Computed values

BEEF-vdW run on Pd3CoPtNi5 (Pm), +3% biaxial strain in the (001) plane finished: net spin moment = 0.66 μB/atom
DFT-r2SCAN run on Ga4PAsBiSb (Pm), on the lattice of In4PAsBiSb finished: mean nearest-neighbour (NN) spacing = 2.675 Å, mean Ga-site bond distance (CN = 4) = 2.744 Å
r²SCAN+rVV10 run on Ca2Co3Ag (R-3m) finished: electronic density of states near the Fermi level (within about 0.2 eV) = 0.584 states/eV per atom, spin polarization P close to the Fermi level = -52.64 %, max. atomic spin moment m_s = 1.663 μ_B, orbital part of the moment on the most strongly magnetic element = 0.074 μ_B
DFT-r2SCAN run on LuGa2Al2 (I4/mmm) finished: electronic density of states near the Fermi level (within about 0.2 eV) = 0.375 states/eV per atom
DFT (LDA) run on CaCoGa6 (P4/mmm) finished: electronic density of states near the Fermi level (within about 0.2 eV) = 0.396 states/eV per atom
DFT-HSE06 run on LiSb3O4Cl2 (Amm2) finished: K_0 = 50 GPa
HSE06+D3(BJ) run on W3VS7Te (P3m1), spins alternating (10-10) planes finished: net spin moment = 0.00 μB/atom
r²SCAN+D3(BJ) run on C14H14N4S6 (P-1) finished: mass density = 1.658 g/cm³, mean nearest-neighbour (NN) spacing = 1.215 Å, lattice parameter a = 4.357 Å, b = 8.905 Å, unit-cell parameter c = 11.64 Å, mean radius of the first coordination shell around the sulfur site = 1.683 Å
DFT-r2SCAN run on W4MoN5 (P-6m2), -1.5% biaxial strain in the (11-20) plane finished: electronic density of states near the Fermi level (within about 0.2 eV) = 0.521 states/eV per atom, mean biaxial stress (tension positive) = -12.60 GPa
PET-OMat-S (machine-learned potential) run on InB2Sb3 (Imm2) finished: E_form = 0.37 eV per atom
DFT-PBEsol run on BaReF6 (R-3) finished: max. atomic spin moment m_s = 2.347 μ_B
M05 run on Cd5MgSTe5 (Pmm2) finished: calculated smallest valence-to-conduction band gap at the same k-point = 2.646 eV, median photon energy hν for optical transitions = 6.355 eV
PET-MAD-S 1.6 (machine-learned potential) run on Fe2P-type Pd2Ge finished: c44 = 64.67 GPa, ν (Hill average) = 0.394, polycrystalline longitudinal sound velocity = 4.397 km/s, polycrystalline transverse sound velocity = 1.839 km/s, Θ_D (elastic) = 250.8 K
DFT-HSE06 run on wurtzite-stannite Cu2CdSiSe4 finished: calculated smallest valence-to-conduction band gap at the same k-point = 1.599 eV, median photon energy hν for optical transitions = 5.850 eV
MACE-MPA-0 (machine-learned potential) run on PdAu3In6 (P3m1) finished: E_form = -0.27 eV per atom
DFT-r2SCAN run on TiTa3C2 (C2/m) finished: lattice parameter a = 9.861 Å, b = 6.194 Å, unit-cell parameter c = 7.282 Å, mass density = 12.46 g/cm³, mean nearest-neighbour (NN) spacing = 2.177 Å, β (conventional cell) = 132.5 degrees
DFT (LDA) run on CuSiBiS (R3m) finished: E_form = -0.09 eV per atom
optB88-vdW run on ZrPt3 (I4/mmm) finished: K_0 = 218 GPa
DFT-r2SCAN run on Ta5Mn4Co (P4/mmm) (remark: doubtful: two programs disagree under PBEsol) finished: unit-cell parameter c = 15.25 Å
DFT-HSE06 run on BaAg2GeSe4 (I-42m) finished: volume = 27.1 Å³ per atom [experiment: BaAg2GeSe4 (I222): volume = 26.44 Å³/atom (diffraction)]
AM05 run on manganese monogermanide (P6/mmm), spins alternating (0001) planes finished: net spin moment = 0.00 μB/atom [experiment: MnGe (cubic B20 (FeSi type), P213): saturation moment per atom = 1 μB (ceramic, high-field magnetisation)]
PET-MAD-S 1.6 (machine-learned potential) run on In6N3PAs2 (P3m1), P3m1 order with 8% unlike pairs finished: E_form = -0.04 eV per atom
LDA (VWN) run on Pb3HgS4 (P4/mmm) finished: electronic density of states near the Fermi level (within about 0.2 eV) = 0.097 states/eV per atom
BEEF-vdW run on SiBi4Te7 (P-3m1), at 8 GPa finished: volume = 29.5 Å³ per atom
DFT-r2SCAN run on RhAu8 (I4/mmm) finished: calculated band-gap energy = 0.00 eV
MS-PBEl run on CoN (Fm-3m) finished: net spin moment = 0.00 μB/atom
PET-OMat-S (machine-learned potential) run on NiZn2Ga (P63/mmc) finished: K_0 = 104 GPa
DFT-PBEsol run on Cd2RhAl3 (R-3m), at 10 GPa finished: volume = 15.5 Å³ per atom
r²SCAN+rVV10 run on lead oxalate (C2/c) finished: mass density = 5.439 g/cm³, mean nearest-neighbour (NN) spacing = 1.428 Å, lattice parameter a = 10.46 Å, b = 5.316 Å, unit-cell parameter c = 7.705 Å, β (conventional cell) = 122.7 degrees
DFT-r2SCAN run on Co3Pt2Ni3 (R3m) finished: E_form = 0.01 eV per atom
MGGAC run on ZrSeTe (P3m1) finished: electronic density of states near the Fermi level (within about 0.2 eV) = 0.158 states/eV per atom
r²SCAN+SOC run on Sc2Ta2BC2 (P1), on the lattice of Sc2Mo2BC2 finished: electronic density of states near the Fermi level (within about 0.4 eV) = 0.413 states/eV per atom